Simulation summary

At the r2SCAN+D3(BJ)-ATM+SOC level, Au3Cd4 [No. 139] shows a computed band gap of 0.00 eV.
According to GGA-PBEsol, Al5N2As3 [No. 160] has a density of states within about 0.2 eV of the Fermi level of 0.086 states/eV per atom.
According to AM05, Sc2InS [R-3m] (+3% uniaxial strain along [1-100]) has a volume of 20.6 Å³/atom.
According to r²SCAN, Gd3Ni3AlGa2 [No. 38] has a net magnetic moment of 2.46 μB/atom.
At the GGA-PBEsol level, Rh2CoPb [No. 139] shows a lattice constant a of 4.039 Å, a lattice constant c of 7.309 Å, a density of 13.14 g/cm³, a mean distance to the nearest neighbour of 2.724 Å, a shortest distance from Pb to its first shell of neighbours of 2.724 Å and a longest distance from Pb to its first shell of neighbours of 2.856 Å.
According to r²SCAN, Pd6AgAl2 [Fmmm] has a density of 9.976 g/cm³, a mean distance to the nearest neighbour of 2.603 Å, a lattice constant a of 4.182 Å, a lattice constant b of 10.21 Å, a lattice constant c of 12.49 Å and a mean distance from the Ag site to its 12 nearest neighbours of 2.744 Å.
According to r²SCAN, Ta2W3 [No. 166] has a density of 18.25 g/cm³, a mean distance to the nearest neighbour of 2.771 Å, a lattice constant a of 4.547 Å, a lattice constant c of 13.93 Å and a mean distance from the Ta site to its 8 nearest neighbours of 2.788 Å.
At the HSE level, Gd2Ni2In [P4/mbm] shows a volume of 20.4 Å³/atom.
According to vdW-DF-cx, C10H4Cl4N2O2 [C2/c] (at 1.5 GPa) has a computed smallest direct gap of 2.675 eV.
At the r²SCAN level, CaInCl6 [Fm-3m] shows a formation energy of -1.47 eV/atom.
According to GGA-PBEsol, Hf4MnCu [No. 123] (-1% [100] uniaxial strain) has a net magnetic moment of 0.07 μB/atom.
According to optB88-vdW, Pb4CdS2Se3 [No. 166] has a formation energy of -0.67 eV/atom.
According to r2SCAN+D3(BJ), BSe [No. 164] has a volume of 16.4 Å³/atom.
According to HSE06+D3(BJ), C22H14N2 [P21/c] (at 1.5 GPa) has a volume of 8.4 Å³/atom. When C22H14N2 (P21/c) at ambient pressure is measured, the volume is 9.59 Å³/atom (293 K, diffraction).
At the r²SCAN level, CdCr2SnO6 [No. 146] shows a mean electron effective mass of 0.45 m_e.
According to LAK, NaLiCrO4 [No. 82] has a mean electron effective mass of 3.66 m_e.
According to AM05, MnBPb [No. 11] (↑↑↓↓) has a computed band gap of 0.00 eV.
At the OFR2 level, MgHfNi4 [F-43m] (-1.2% biaxial strain in the (001) plane) shows a density of states within about 0.2 eV of the Fermi level of 0.678 states/eV per atom, an energy relative to the unstrained cell of 2.999 meV/atom and a mean in-plane stress, positive in tension of -3.128 GPa.
According to optB88-vdW, KZnP [No. 187] has a formation energy of -0.60 eV/atom.
According to AFQMC, ZnAlSbSe [No. 160] has a cohesive energy of 3.156 eV/atom.
At the GGA-PBEsol level, Cu6Hf2TaAs6 [No. 162] (+3% equibiaxial strain in (11-20)) shows a density of states within about 0.4 eV of the Fermi level of 0.368 states/eV per atom, an energy relative to the unstrained cell of 14.90 meV/atom and a mean in-plane stress, positive in tension of 4.841 GPa.
At the LDA level, K3TaSe3Te [Cmc21] shows a mean electron effective mass of 0.98 m_e.
According to GGA-PBEsol, Zr3Fe2Rh [No. 123] has a lattice constant a of 3.173 Å, a lattice constant c of 9.535 Å, a density of 8.444 g/cm³ and a mean distance to the nearest neighbour of 2.723 Å.
According to MS2, rutile TiO2 [No. 136] (remark: doubtful: it includes the strain energy of another functional's geometry) has a formation energy of -3.25 eV/atom. Measurements on it find a formation enthalpy of -943.9 kJ/mol, or -3.261 eV/atom (298 K, CODATA review of thermochemical data).